[r²SCAN] Ca2FeSbO6 in P21/m: volume = 11.7 Å³/atom
[r²SCAN] cubic Sr2Si in Fm-3m: volume = 37.0 Å³/atom; vs measured: Sr2Si (Pnma): volume = 33.35 Å³/atom (diffraction)
[r²SCAN] Mn7Pt9 in I4/mmm: volume = 14.8 Å³/atom
[r²SCAN] HfGe2O6 in P42/mnm: volume = 10.4 Å³/atom
[HSE06] MgGe2O5 in Cmcm: volume = 10.5 Å³/atom
[vdW-DF-cx] Hf2Te in C2/m: volume = 23.3 Å³/atom
[rev-vdW-DF2] HgBiAs in R3m: volume = 30.5 Å³/atom
[r2SCAN+U] A-site-ordered perovskite SrCu3Sn4O12: volume = 11.4 Å³/atom
[r²SCAN] Sc6In2N in Fm-3m: volume = 20.3 Å³/atom
[r²SCAN] Hf3B3C in Cmcm: volume = 11.6 Å³/atom
[r²SCAN] SrPt2 in Fd-3m: volume = 19.9 Å³/atom
[r²SCAN] Ca2P2Se6 in P21/c: volume = 25.3 Å³/atom; vs measured: volume = 24.90 Å³/atom (diffraction)
[r2SCAN+rVV10] BaCuCl3 in Cmcm: volume = 25.1 Å³/atom
[r²SCAN] Ba2ZnTeO6 in Fm-3m: volume = 13.5 Å³/atom
[r²SCAN] Sc9Al3O2 in P-3m1: volume = 18.3 Å³/atom
[HSEsol] Rb2SnO2 in P212121: volume = 23.7 Å³/atom; vs measured: volume = 24.10 Å³/atom (diffraction)